Task: estimate the GGA-PBE result for InAl2P2N (P3m1, no. 156).
Answer: cell volume per atom 19.1 Å3/atom

Task: estimate the DFT-LDA result for PbGeBr6 (P312, no. 149).
Answer: cell volume per atom 32.1 Å3/atom

Q: What does r2SCAN meta-GGA give for W3MoO12 (Pmm2, no. 25) (+0.8% (001) biaxial strain)?
A: The cell volume per atom is 14.1 Å3/atom.

Q: What does rev-vdW-DF2 give for Te (C2/m) (remark: doubtful: it relaxed to a cell whose proportions differ from the given one's by over 8%)?
A: The cell volume per atom is 33.5 Å3/atom.
Experiment gives Te (P3221) a volume of 33.77 Å³/atom (diffraction).

Q: What does EAM (force field) give for NiAgCu2 (R-3m, no. 166)?
A: The cell volume per atom is 13.4 Å3/atom.

Task: estimate the MEAM (force field) result for Fe8Co7Ni (P4/mmm, no. 123) (at p = 3 GPa).
Answer: cell volume per atom 11.5 Å3/atom

Q: What does PET-MAD-S 1.6 (machine-learned potential) give for rock-salt zirconium mononitride (Fm-3m, no. 225)?
A: The cell volume per atom is 12.2 Å3/atom.
When it is measured, the volume is 11.99 Å³/atom (diffraction).

Task: estimate the PBE+U result for CrFe3V4O16 (C2).
Answer: cell volume per atom 12.6 Å3/atom

Q: What does MACE-MPA-0 (machine-learned potential) give for SrCaSn2O6 (Fm-3m, no. 225)?
A: The cell volume per atom is 13.7 Å3/atom.

Q: What does PET-OMat-S (machine-learned potential) give for FeCoNi (Imm2) (-0.5% uniaxial strain along [010])?
A: The cell volume per atom is 11.1 Å3/atom.

Q: What does GGA-PBEsol give for WSiC2 (P3m1, no. 156)?
A: The cell volume per atom is 11.5 Å3/atom.

Q: What does MACE-MPA-0 (machine-learned potential) give for Ni2InSb (Fm-3m, no. 225) (at p = 2 GPa)?
A: The cell volume per atom is 16.1 Å3/atom.

Q: What does SevenNet-l3i5 (machine-learned potential) give for YAlBN3 (P3m1, no. 156)?
A: The cell volume per atom is 11.6 Å3/atom.

Q: What does rigid-ion Morse (force field) give for tetragonal perovskite barium titanium oxide (uniaxial [001] strain of -0.5%) (remark: doubtful)?
A: The cell volume per atom is 12.8 Å3/atom.
Experimentally, unstrained BaTiO3 (P4mm) has a volume of 12.85 Å³/atom (diffraction).

Q: What does r2SCAN meta-GGA give for Ba3ZrTi2S9 (P4mm, no. 99)?
A: The cell volume per atom is 23.6 Å3/atom.

Task: estimate the MACE-MPA-0 (machine-learned potential) result for SrHf3O6 (P4/mmm, no. 123).
Answer: cell volume per atom 13.9 Å3/atom

Task: estimate the GGA-PBE result for Nb3Sb (Pm-3n) (+1.6% uniaxial strain along [001]).
Answer: cell volume per atom 18.6 Å3/atom
When unstrained Nb3Sb (Pm-3n) is measured, the volume is 18.24 Å³/atom (diffraction).

Task: estimate the MACE-MPA-0+D3(BJ) (machine-learned potential) result for aluminium sulphide (Al2S3) (Cc, no. 9).
Answer: cell volume per atom 21.2 Å3/atom

Task: estimate the PBE+D3(BJ) result for Al2NP (P3m1, no. 156).
Answer: cell volume per atom 13.5 Å3/atom

Q: What does PET-MAD-S 1.6 (machine-learned potential) give for YGa2AlN4 (P-42m)?
A: The cell volume per atom is 12.7 Å3/atom.

Task: estimate the r2SCAN meta-GGA result for InAl2As3 (P3m1, no. 156).
Answer: cell volume per atom 24.6 Å3/atom

Q: What does r2SCAN meta-GGA give for SnGe2Si3N8 (Pm, no. 6) (+1.2% (010) biaxial strain)?
A: The cell volume per atom is 12.1 Å3/atom.

Task: estimate the GGA-PBEsol result for hematite (iron sesquioxide) (collinear AFM, moments changing sign from one (10-10) plane to the next).
Answer: cell volume per atom 9.6 Å3/atom
Measurements on Fe2O3 (R-3c) find a volume of 10.06 Å³/atom (diffraction).

Q: What does GGA-PBEsol give for elemental silver (Ag) (R-3m, no. 166)?
A: The cell volume per atom is 16.7 Å3/atom.
As measured, Ag (Fm-3m) has a volume of 16.87 Å³/atom (diffraction).

Task: estimate the rigid-ion Morse (force field) result for Sr4Ti3O10 (I4/mmm) (+0.8% uniaxial strain along [100]).
Answer: cell volume per atom 12.9 Å3/atom

Q: What does PET-MAD-S 1.6 (machine-learned potential) give for TaSiC2 (P63mc)?
A: The cell volume per atom is 12.2 Å3/atom.

Task: estimate the r2SCAN meta-GGA result for In5Al3N8 (C2/m, no. 12).
Answer: cell volume per atom 11.0 Å3/atom

Task: estimate the GGA-PBE result for SnSi2CGe2 (Imm2) (-1.2% biaxial strain in the (010) plane).
Answer: cell volume per atom 19.2 Å3/atom

Task: estimate the PBE+D3(BJ) result for TiPS3 (R-3).
Answer: cell volume per atom 18.1 Å3/atom

Task: estimate the r2SCAN+SOC result for ScRuZn2 (Fm-3m, no. 225).
Answer: cell volume per atom 15.1 Å3/atom

Q: What does PET-MAD-S 1.6 (machine-learned potential) give for In4Al2N5Sb (Cm, no. 8)?
A: The cell volume per atom is 17.0 Å3/atom.

Task: estimate the MACE-MPA-0 (machine-learned potential) result for Be5ZnO6 (Cm, no. 8).
Answer: cell volume per atom 7.9 Å3/atom